Simulation summary

In2Hf2O7 (C2/m, monoclinic) by PBEsol -> calculated band-gap energy 2.51 eV
zinc-blende SiGe by PBEsol -> V/N 21.4 Å³ per atom
Hg2AsI (R3m, rhombohedral), (11-20) slab, 6.7 Å thick by LDA -> γ_surf 0.19 J/m^2
WMoSSe3 (Cm) by r²SCAN+rVV10 (remark: doubtful) -> electron band mass 0.55 m_0
Bi2Sb2S3Te3 (C2/m, monoclinic), 2D slab, 1 ML by PBE+D3(BJ) -> cleaving energy 0.37 J/m^2
rock-salt CdSe by PET-OMAD-S (machine-learned potential) -> V/N 22.3 Å³ per atom; vs expt.: CdSe (P63mc): volume = 28.05 Å³/atom (diffraction)
Ti2SiGe (Cmmm, orthorhombic) by PBEsol -> length of lattice vector a 3.641 angstrom, b-axis lattice constant 4.320 angstrom, unit-cell parameter c 7.538 angstrom, density ρ 5.502 g/cm³, mean nearest-neighbor separation 2.597 angstrom, shortest nearest-neighbor distance 2.574 angstrom
PdNiGeSi (Pmn21) by PBE -> V/N 14.5 Å³ per atom
YSc2Al3N6 (Cm, monoclinic) by AM05 (remark: doubtful: it includes the strain energy of another functional's geometry) -> E_form -1.36 eV atom⁻¹
Ti2N (R-3m, rhombohedral), (11-20) slab, 6.0 Å thick by PBEsol -> γ_surf 2.96 J/m^2
WCrSi4 (C2/m, monoclinic), O_i⁰, 36-atom simulation cell by PBEsol -> max. displacement of host atoms 0.327 angstrom
CdAsSe3 (R-3, rhombohedral) by rVV10 -> V/N 26.6 Å³ per atom